Calculated properties

crystal	symmetry	case	method	remark	result	expt.
MnS (manganese monosulfide)	P6$_3$/mmc, no. 194	-	PBE	not the ground state	density 4.428 g/cm³; mean distance to the nearest neighbour 2.536 Å; lattice constant a 3.614 Å; lattice constant c 5.770 Å; mean distance from the Mn site to its 8 nearest neighbours 2.623 Å	MnS (Fm-3m): density 4.05 g/cm³ (298 K)
K$_3$Sb (tripotassium antimonide)	P6$_3$/mmc, no. 194	under 3 GPa	vdW-DF-cx	-	volume 36 Å³/atom	K3Sb (P63/mmc) at ambient pressure: volume 42.02 Å³/atom (diffraction)
InAlP2	P-4m2	+1% biaxial strain in the (001) plane	PBE	-	calculated band gap 1.5 eV	Al0.5In0.5P (alloy, F-43m): smallest direct gap 2.61 eV (film, 6e+17 carriers per cm³, p-type cladding layer in laser structure, photoreflectance)
tetragonal CsO2	I4/mmm	-	revPBE	-	density of states within about 0.2 eV of the Fermi level 2.436 states/eV per atom; mean Fermi velocity 0.689 10⁵ m/s	-
Ti$_3$Nb$_2$C$_2$N$_3$	R3m, no. 160	-	PBE	-	density of states within about 0.2 eV of the Fermi level 0.415 states/eV per atom	-
As$_2$Se$_3$ (arsenic(III) selenide)	-	freestanding sheet	r²SCAN	-	ionization potential 5.4 eV	-
ZrRuP (zirconium ruthenium phosphide)	Pnma, no. 62	+0.5% [001] uniaxial strain	r²SCAN	-	density of states within about 0.4 eV of the Fermi level 0.522 states/eV per atom; energy relative to the unstrained cell 0.363 meV/atom; uniaxial stress, positive in tension 1.393 GPa	-
Sr$_2$TiNbO$_6$	P4/mmm, no. 123	-	PBEsol	without LO-TO splitting	highest zone-center phonon 748 cm-1	-
TaTiSi$_2$	Cmmm, no. 65	-	MACE-MPA-0 (machine-learned potential)	-	lowest optical phonon at the zone centre (negative if imaginary) 51.53 cm⁻¹	-
YInOSe	R3m, no. 160	-	MACE-MPA-0 (machine-learned potential)	without LO-TO splitting	highest zone-center phonon 344 cm-1	-
ordered In$_{1.5}$Al$_{0.5}$O$_3$	R3, no. 146	-2.4% [0001] uniaxial strain	PBE	-	volume 12 Å³/atom	-
Mg$_2$Cd$_2$HgS$_5$	R3m, no. 160	-2.25% [0001] uniaxial strain	HSE06	-	calculated smallest direct gap 1.974 eV	-
MnSiN$_2$ (manganese silicon nitride)	Pna2$_1$, no. 33	-	PBEsol	-	hole mass (harmonic mean over directions) 1.203 m_e; largest spin moment on one atom 3.907 μB	-
HfSnS$_2$Se$_2$	Cm, no. 8	-	MACE-MPA-0 (machine-learned potential)	-	volume 26 Å³/atom	-
NbW$_2$C$_2$N	P3m1, no. 156	(0001)-plane biaxial strain: +3%	WC	-	calculated band gap 0.0 eV	-
ReSSe	-	sheet, on the lattice of WSSe	PBEsol	doubtful	work function 4.3 eV	-